First-principles data

AlBNP in P-6m2 by PBE+D3(BJ) => atomic volume 14.1 Å3/atom
Y2Bi3SbO8Br2 in I4mm by PBEsol => atomic volume 16.7 Å3/atom
FeGa3 in P42/mnm by PBEsol => atomic volume 15.6 Å3/atom; vs experimental value: volume = 16.12 Å³/atom (diffraction)
ordered AlAs0.75P0.25 in Cm by PBEsol => atomic volume 22.3 Å3/atom
ordered In0.5Ga0.5As in P3m1 by PET-OMat-S+D3(BJ) (machine-learned potential) => atomic volume 25.8 Å3/atom
CaAg in P4/mmm by LDA => atomic volume 22.7 Å3/atom; vs experimental value: CaAg (Cmcm): volume = 27.05 Å³/atom (diffraction)
InAlAsSb in Pmn21 by PET-MAD-S 1.6+D3(BJ) (machine-learned potential) => atomic volume 28.4 Å3/atom
LiSbS2 in P21/m by PW91 => atomic volume 21.8 Å3/atom
Si2CSn in Cm by r2SCAN => atomic volume 17.8 Å3/atom
MoPAs in Cmc21 by PBE => atomic volume 16.0 Å3/atom
HfWO4 in Cmmm by SevenNet-l3i5 (machine-learned potential) (remark: doubtful: it relaxed to a cell whose proportions differ from the given one's by over 8%) => atomic volume 12.5 Å3/atom
L12 AlCu3 by PBE => atomic volume 12.6 Å3/atom
BiSbTe3 in P21/m by PET-OMAD-S+D3(BJ) (machine-learned potential) => atomic volume 30.6 Å3/atom
tetragonal zirconia by r2SCAN => atomic volume 11.3 Å3/atom; vs experimental value: volume = 11.16 Å³/atom (diffraction)
NiSn4 in Ccce by PET-OMat-S (machine-learned potential) => atomic volume 23.4 Å3/atom
bismite (bismuth oxide) by r2SCAN => atomic volume 16.6 Å3/atom; vs experimental value: volume = 16.51 Å³/atom (diffraction)
Ba4Mg2In2SiGe3 in Fmm2 by r2SCAN => atomic volume 31.3 Å3/atom
ordered Cd0.5Zn0.5Se in P-4m2 by revPBE => atomic volume 27.2 Å3/atom
Tl2Ga2SeTe3 in Cmcm by MACE-MPA-0 (machine-learned potential) => atomic volume 31.8 Å3/atom
Ru3Pt in Imm2 by MACE-MPA-0 (machine-learned potential) => atomic volume 14.2 Å3/atom
PtAu in P-6m2 by r2SCAN => atomic volume 16.4 Å3/atom
ordered TiGe0.5Si1.5 in C2 by PBE => atomic volume 14.7 Å3/atom
ordered Sc0.25In0.75N in Pm-3m by LDA => atomic volume 12.2 Å3/atom
matteuccite (NaH3SO5) by r2SCAN+D4 => atomic volume 10.5 Å3/atom; vs experimental value: volume = 10.83 Å³/atom (diffraction)
MgSc in C2/m by PBEsol => atomic volume 23.1 Å3/atom
GeHf2O6 in C2 by PBEsol => atomic volume 16.7 Å3/atom
TiNb3C4 in Pm-3m by MACE-MPA-0 (machine-learned potential) => atomic volume 11.1 Å3/atom
ThAlPt2 in Cmcm by MACE-MPA-0 (machine-learned potential) => atomic volume 20.3 Å3/atom
Te2S in C2 by MACE-MPA-0+D3(BJ) (machine-learned potential) (remark: doubtful: this method may have relaxed the cell to another structure than the given one) => atomic volume 25.6 Å3/atom
alpha-nickel(II) sulfide by r2SCAN => atomic volume 13.1 Å3/atom; vs experimental value: volume = 13.71 Å³/atom (300 K, diffraction)
AlInO3 in R3c by LDA => atomic volume 9.9 Å3/atom
ordered Mo0.25W0.75O3 in Im-3m by r2SCAN => atomic volume 13.7 Å3/atom